Computed values

Calculations on Na5Mn2AlF12 (space group P21/c) with r²SCAN+U yield a highest magnetic moment on any atom of 4.17 μB, a volume magnetization μ0M of 0.00 T and a min(E_non-FM) − EFM of -7 meV per magnetic atom.
Calculations on Mo1 O5 V1 (space group P4/n) with r²SCAN+U yield a highest magnetic moment on any atom of 0.66 μB, a volume magnetization μ0M of 0.00 T and a min(E_non-FM) − EFM of -13 meV per magnetic atom. In the lab, Mo1 O5 V1 (P4/n) shows an ordered moment of 0.41 μB (for V, 2 K, neutron powder diffraction).
With r²SCAN+U, we obtain for Hf1 O9 V3 (space group Cc) (remark: the magnetic order is undecided) a highest magnetic moment on any atom of 0.58 μB, a volume magnetization μ0M of 0.05 T and a min(E_non-FM) − EFM of 0.0 meV per magnetic atom.
Calculations on Lu2 Y1 (space group P6/mmm) with DFT-r2SCAN yield a highest magnetic moment on any atom of 0.16 μB, a volume magnetization μ0M of 0.00 T, a modulus of the electron spin polarization P(EF) of 0.00 % and a min(E_non-FM) − EFM of -17 meV per magnetic atom.
Calculations on Cr1 Na1 Ni1 O8 P2 (space group Cm) with r²SCAN+U yield a highest magnetic moment on any atom of 2.41 μB, a volume magnetization μ0M of 0.00 T and a min(E_non-FM) − EFM of -4 meV per magnetic atom.
Calculations on C4 N4 Nb3 V1 Zr4 (space group P4mm) with DFT-r2SCAN yield a highest magnetic moment on any atom of 1.26 μB, a volume magnetization μ0M of 0.00 T, a modulus of the electron spin polarization P(EF) of 0.00 % and a min(E_non-FM) − EFM of -98 meV per magnetic atom.
With DFT-r2SCAN, we obtain for Ag1 La1 Mn2 O9 Sr3 (space group P321) a highest magnetic moment on any atom of 2.47 μB, a volume magnetization μ0M of 0.00 T and a min(E_non-FM) − EFM of -9 meV per magnetic atom.
With DFT-r2SCAN, we obtain for Li2 Se4 V3 (space group P-3m1) a highest magnetic moment on any atom of 2.46 μB, a volume magnetization μ0M of 0.00 T and a min(E_non-FM) − EFM of -157 meV per magnetic atom.
With DFT-r2SCAN, we obtain for NiMn2Se4 (space group Fd-3m) a highest magnetic moment on any atom of 3.78 μB, a volume magnetization μ0M of 0.50 T, a modulus of the electron spin polarization P(EF) of 95 % and a min(E_non-FM) − EFM of 83 meV per magnetic atom.
Calculations on LuYCo4 (space group P-3m1) with DFT-r2SCAN yield a highest magnetic moment on any atom of 1.70 μB, a volume magnetization μ0M of 0.65 T, a modulus of the electron spin polarization P(EF) of 39 % and a min(E_non-FM) − EFM of 53 meV per magnetic atom.
Calculations on Ti2CuZn (space group Fm-3m) with DFT-r2SCAN yield a highest magnetic moment on any atom of 0.61 μB, a volume magnetization μ0M of 0.33 T and a modulus of the electron spin polarization P(EF) of 15 %.
With DFT-r2SCAN, we obtain for L12 MnNi3 (space group Pm-3m) a highest magnetic moment on any atom of 3.54 μB, a volume magnetization μ0M of 1.45 T, a modulus of the electron spin polarization P(EF) of 30 % and a min(E_non-FM) − EFM of 92 meV per magnetic atom. In experiments on it, the ordered moment is 3.18 μB (for Mn, ordered alloy, average Mn moment) and the saturation magnetisation is 1.09 T (Cu3Au(L1_2) type, ordered, extrapolated to 0 K, highest reported value).
Calculations on TlAgMn3Te4 (space group Ima2) with r²SCAN+rVV10 yield a highest magnetic moment on any atom of 4.28 μB, a volume magnetization μ0M of 0.00 T and a min(E_non-FM) − EFM of -250 meV per magnetic atom.
With DFT-r2SCAN, we obtain for Fe3 Ni1 (space group P4/mmm) a highest magnetic moment on any atom of 3.02 μB, a volume magnetization μ0M of 2.34 T, a modulus of the electron spin polarization P(EF) of 50 % and a min(E_non-FM) − EFM of 150 meV per magnetic atom.
With DFT-r2SCAN, we obtain for O9 Ta2 V4 (space group P-3c1) a highest magnetic moment on any atom of 2.04 μB, a volume magnetization μ0M of 0.00 T and a min(E_non-FM) − EFM of -257 meV per magnetic atom.
Calculations on As3 Ba2 Ga1 Ge1 Mn3 (space group P1) with DFT-r2SCAN (remark: the magnetic order is undecided) yield a highest magnetic moment on any atom of 4.02 μB, a volume magnetization μ0M of 0.25 T, a modulus of the electron spin polarization P(EF) of 75 % and a min(E_non-FM) − EFM of -293 meV per magnetic atom.
With DFT-r2SCAN, we obtain for Cd2 Mn1 (space group Immm) a highest magnetic moment on any atom of 4.19 μB, a volume magnetization μ0M of 0.00 T, a modulus of the electron spin polarization P(EF) of 0.00 % and a min(E_non-FM) − EFM of -57 meV per magnetic atom.
With r²SCAN+U, we obtain for Cr1 F2 (space group Pbcn) a highest magnetic moment on any atom of 3.12 μB, a volume magnetization μ0M of 1.22 T and a min(E_non-FM) − EFM of 3 meV per magnetic atom. Measurements on Cr1 F2 (P21/c) find an ordered moment of 3.6 μB (for Cr, give or take 0.2, at 1.9 K, by neutron diffraction, on a powder).
With DFT-r2SCAN, we obtain for tetragonal MnFeAs (space group P4/nmm) (remark: the magnetic order is undecided) a highest magnetic moment on any atom of 3.85 μB, a volume magnetization μ0M of 0.74 T, a modulus of the electron spin polarization P(EF) of 54 % and a min(E_non-FM) − EFM of -117 meV per magnetic atom. In experiments on it, the ordered moment is 3.6 μB (Cu2Sb type, for Mn, M(II) site, mainly Mn).
Calculations on 2H-NbS2 with r²SCAN+rVV10 yield a highest magnetic moment on any atom of 0.42 μB, a volume magnetization μ0M of 0.00 T and a min(E_non-FM) − EFM of -5 meV per magnetic atom.
Calculations on GdVO4 (space group I41/amd) with DFT-HSE06 (remark: the magnetic order is undecided) yield a highest magnetic moment on any atom of 6.89 μB, a volume magnetization μ0M of 0.00 T and a min(E_non-FM) − EFM of -1 meV per magnetic atom.
With r²SCAN+U, we obtain for NiAs2O6 (space group P-31m) a highest magnetic moment on any atom of 1.75 μB, a volume magnetization μ0M of 0.00 T and a min(E_non-FM) − EFM of -6 meV per magnetic atom. In experiments on it, the ordered moment is 2.11 μB (for Ni).
With DFT-r2SCAN, we obtain for Al1 Co3 Fe2 (space group P4/mmm) a highest magnetic moment on any atom of 3.04 μB, a volume magnetization μ0M of 1.71 T, a modulus of the electron spin polarization P(EF) of 66 % and a min(E_non-FM) − EFM of 14 meV per magnetic atom.
With DFT-r2SCAN, we obtain for Zn2CoO3 (space group Imm2) a highest magnetic moment on any atom of 2.38 μB, a volume magnetization μ0M of 0.00 T and a min(E_non-FM) − EFM of -28 meV per magnetic atom.
Calculations on Nd3 O12 Sr1 Ti4 (space group Pm) with DFT-r2SCAN (remark: 4f moments left out; the magnetic order is undecided) yield a highest magnetic moment on any atom of 0.52 μB, a volume magnetization μ0M of 0.14 T, a modulus of the electron spin polarization P(EF) of 97 % and a min(E_non-FM) − EFM of 1 meV per magnetic atom.
Calculations on Pb3BiNiNb3O13 (space group P1) with DFT-r2SCAN yield a highest magnetic moment on any atom of 1.64 μB, a volume magnetization μ0M of 0.00 T and a min(E_non-FM) − EFM of -7 meV per magnetic atom.
With r²SCAN+U, we obtain for Fe1 Mo1 O4 (space group P-1) a highest magnetic moment on any atom of 3.39 μB, a volume magnetization μ0M of 0.00 T and a min(E_non-FM) − EFM of -8 meV per magnetic atom.
Calculations on Fe13 Mn17 O40 (space group P-1) with r²SCAN+U yield a highest magnetic moment on any atom of 3.97 μB, a volume magnetization μ0M of 0.19 T and a min(E_non-FM) − EFM of -125 meV per magnetic atom.
With DFT-r2SCAN, we obtain for Be6 Co1 Fe1 (space group Fm-3m) a highest magnetic moment on any atom of 2.08 μB, a volume magnetization μ0M of 0.61 T, a modulus of the electron spin polarization P(EF) of 14 % and a min(E_non-FM) − EFM of 16.9 meV per magnetic atom.
With r²SCAN+U, we obtain for Ni1 O4 Rb5 (space group Pbca) (remark: the magnetic order is undecided) a highest magnetic moment on any atom of 1.86 μB, a volume magnetization μ0M of 0.00 T and a min(E_non-FM) − EFM of -2 meV per magnetic atom.
Calculations on Mo1 Na1 O2 (space group P6_3/mmc) with r²SCAN+U yield a highest magnetic moment on any atom of 1.76 μB, a volume magnetization μ0M of 0.00 T and a min(E_non-FM) − EFM of -120 meV per magnetic atom.
With r²SCAN+U, we obtain for MgMnGe3O8 (space group P63mc) a highest magnetic moment on any atom of 4.17 μB, a volume magnetization μ0M of 0.00 T and a min(E_non-FM) − EFM of -1 meV per magnetic atom.